Simulation summary

* CuMg<sub>2</sub>GaSe<sub>4</sub> (space group I-42m): hybrid DFT (HSE06) calculated least direct gap 2.22 eV, calculated band gap with spin-orbit coupling 2.15 eV
* CaCdIn<sub>4</sub>Se<sub>4</sub>S<sub>4</sub> (space group F-43m), (110) slab: r2SCAN+rVV10 surface energy 0.43 J/m2
* rhombohedral Bi<sub>2</sub>Se<sub>3</sub> (space group R-3m): hybrid DFT (HSE06) calculated band gap 0.65 eV; vs experiment: band gap 0.3 eV (rhombohedral, single crystal)
* KGd3O2NI3 (space group Fmmm): an estimate of Ce³⁺'s light (PBEsol ΔSCF and a learned potential's force constants, scaled to measurement) estimated energy of Ce³⁺'s 5d-4f emission 2.14 eV
* Al3RuO6 (space group R-3): DFT (r2SCAN) volume 9.1 Å³/atom
* InRe3N6 (space group P-62m): DFT (r2SCAN) bulk modulus 198 GPa
* Cu2CdSnPo4 (space group I-42m): r2SCAN+rVV10 net moment 0.00 μB/atom
* ScHf3Zr2C4N2 (space group Pmma): DFT (r2SCAN) energy of formation -1.32 eV/atom